DFT results

crystal & space group & expt. & functional & remark & result \\
\hline
sulvanite Cu$_3$NbSe$_4$ & P-43m, No. 215 & a = 5.638 Å (X-ray diffraction) & AM05 & - & lattice constant a 5.624 Å \\
Zn$_2$PN$_3$ & Cmc2$_1$, No. 36 & a = 9.418, b = 5.44, c = 4.948 Å (powder X-ray diffraction, on the paper's own axes) & PBE+D3 & - & lattice constant a 9.328 Å; lattice constant b 5.452 Å; lattice constant c 4.948 Å \\
Co2B & I4/mcm & a = 5.01, c = 4.21 Å (CuAl2 type (C16)) & r²SCAN+rVV10 & - & lattice constant a 4.911 Å; lattice constant c 4.247 Å \\
rhombohedral Bi$_2$Te$_3$ & - & a = 4.385, c = 30.483 Å (tellurobismuthite) & AM05 & it relaxed far from the starting structure & lattice constant a 4.368 Å; lattice constant c 45.776 Å \\
IrS2 & Pnma & a = 19.791, b = 3.567, c = 5.624 Å (diffraction, on the paper's own axes) & DFT-HSE06 & - & lattice constant a 19.759 Å; lattice constant b 3.565 Å; lattice constant c 5.618 Å \\
orthorhombic TiPd martensite & - & a = 4.56 Å (powder, X-ray diffraction, on the paper's own axes) & r²SCAN-L & - & lattice constant a 4.588 Å; lattice constant b 2.792 Å; lattice constant c 4.887 Å \\
black orthorhombic CsPbI$_3$ & - & a = 10.455, b = 4.801, c = 17.773 Å (powder X-ray diffraction, on the paper's own axes) & r²SCAN+rVV10 & - & lattice constant a 9.057 Å; lattice constant b 12.462 Å; lattice constant c 8.275 Å \\
NdGaO$_3$ & Pnma, No. 62 & a = 3.851 Å (perovskite, pseudocubic one-formula cell, on the paper's own axes) & HSEsol & - & lattice constant a 5.477 Å; lattice constant b 7.643 Å; lattice constant c 5.379 Å \\
crocoite (PbCrO$_4$) & - & b = 7.41, c = 6.779 Å (monazite-type monoclinic, 300 K, P21/n setting, powder XRD, on the paper's own axes) & DFT-PBEsol & - & lattice constant a 6.752 Å; lattice constant b 7.417 Å; lattice constant c 8.676 Å; cell angle β 126.86 degrees \\
TeI4 & I41/amd & a = 16.12, c = 11.2 Å (tetragonal, X-ray diffraction) & SCAN & - & lattice constant a 17.204 Å; lattice constant c 11.971 Å \\
NaAsS$_2$ & P2$_1$/c, No. 14 & - & r²SCAN+D4 & - & lattice constant a 5.796 Å; lattice constant b 11.367 Å; lattice constant c 5.575 Å; cell angle β 91.69 degrees \\
CsNbB2O6 & Pmn21 & a = 7.527, b = 3.988, c = 9.717 Å (diffraction, on the paper's own axes) & r²SCAN+D4 & - & lattice constant a 7.567 Å; lattice constant b 3.976 Å; lattice constant c 9.727 Å \\